Formula & Space group & Method & Shear modulus [GPa] & Elastic modulus [GPa] & lab value \\
\hline
AlB2-type NbB2 & P6/mmm & r²SCAN & 212 & 514 & Young's modulus = 539 GPa (powder) \\
ZrWO$_4$ & I4$_1$/amd, #141 & r2SCAN+U & 143 & 366 & - \\